| Formula | Symmetry | System | Method | Remark | Result | measured |
|---|---|---|---|---|---|---|
| Hg2SSe | R-3m | - | RPBE | - | DOS within ~0.2 eV of EF 0.499 states/eV per atom; average Fermi velocity 4.899 10⁵ m/s | - |
| ScGa2BN4 | Pm | - | PBE | - | electron effective mass m* 0.27 m0 | - |
| IMnPZn | Cm | +0.75% biaxial strain in the (010) plane | PET-OMat-S (machine-learned potential) | - | atomic volume 27.3 Å³/atom | - |
| C2HfN4NbTa4 | P3m1 | - | rSCAN | doubtful: it includes the strain energy of another functional's geometry | formation energy per atom -1.02 eV/atom | - |
| Al2NP | P3m1 | - | RPBE | - | atomic volume 15.6 Å³/atom | - |
| GeSi | P6_3/mmc | - | LDA | - | average Fermi velocity 11.88 10⁵ m/s; E − E(I-4m2) 47.25 meV/atom | - |
| Co4LaNi3O12 | Im-3 | - | PBE+U | - | formation energy per atom -1.48 eV/atom | - |
| C2Nb3 | Pnma | - | MACE-MPA-0 (machine-learned potential) | - | formation energy per atom -0.36 eV/atom | - |
| GaNbO6Sr2 | P4/mmm | +2.4% shear strain between [100] and [001] | PW91 | - | calculated lowest direct band-gap energy E_dir 1.349 eV | unstrained GaNbO6Sr2 (I4/m): band gap = 3.8 eV (powder, diffuse reflectance) |
| Mg3ZnO4 | Pm-3m | - | PBEsol | doubtful | hole effective mass (harmonic mean over directions) 0.941 m0 | - |
| KLaO6Sn2 | P4/mmm | - | rVV10+U | doubtful | hole effective mass (harmonic mean over directions) 2.016 m0 | - |
| LiNbO2 | P63/mmc | +1% biaxial strain in the (0001) plane | PBE | - | static dielectric constant 16.7 | - |
| CoSi | F-43m | - | LDA | - | DOS within ~0.2 eV of EF 0.491 states/eV per atom | - |
| Ag3CuNi2Sn2 | P-4m2 | +0.8% uniaxial strain along [100] | PBE | - | DOS within ~0.2 eV of EF 0.450 states/eV per atom; E_strain 0.180 meV/atom; longitudinal stress in uniaxial tension (+) or compression (−) 0.403 GPa | - |
| As3In4N | R3m | - | GFN1-xTB (tight binding) | - | atomic volume 24.6 Å³/atom | - |
| Fe4CoB2P | I4/mcm | - | PBE | - | formation energy per atom -0.39 eV/atom | - |
| AgCuO | Cmme | +3.6% uniaxial strain along [001] | PBE | - | a-axis lattice constant 6.009 Å; unit cell dimension b 7.372 Å; cell parameter along the c axis 4.296 Å; density ρ 6.542 g/cm³; ⟨dNN⟩ 1.936 Å; shortest Cu–neighbor distance in the first coordination shell 1.830 Å | - |
| Co2NiAg | P3m1 | +1% uniaxial strain along [0001], other dimensions held | PBEsol | - | ⟨dNN⟩ 2.474 Å; shortest Ag–neighbor distance in the first coordination shell 2.575 Å; longest Ag–neighbour distance in the first coordination sphere 2.767 Å | - |
| H2KLiO2 | C2 | - | PBE+D3(BJ) | - | formation energy per atom -1.37 eV/atom | - |
| AlC2MgNi6 | P4/mmm | - | PBE | - | a-axis lattice constant 3.792 Å; cell parameter along the c axis 7.611 Å; density ρ 6.486 g/cm³; ⟨dNN⟩ 2.043 Å; shortest Al–neighbor distance in the first coordination shell 2.583 Å; longest Al–neighbour distance in the first coordination sphere 2.681 Å | - |
| ferberite (FeO4W) | - | spins ferromagnetic | PBEsol | - | DOS within ~0.4 eV of EF 0.467 states/eV per atom; spin polarisation in the vicinity of the Fermi level -99.58 %; maximum local spin moment 3.542 μB | FeO4W (P2/c): ordered moment = 4.75 μB (for Fe, 30 K, neutron powder diffraction) |
| Cd4SeTe3 | Cc | - | PET-OMat-S (machine-learned potential) | - | formation energy per atom -0.49 eV/atom | - |
| gamma-Ge3N4 | Fd-3m | -1% uniaxial strain along [110] | PBE | - | E_strain 1.489 meV/atom; longitudinal stress in uniaxial tension (+) or compression (−) -4.177 GPa | - |
| Mn2FeCo | P4/mmm | - | PBEsol | - | atomic volume 10.8 Å³/atom | - |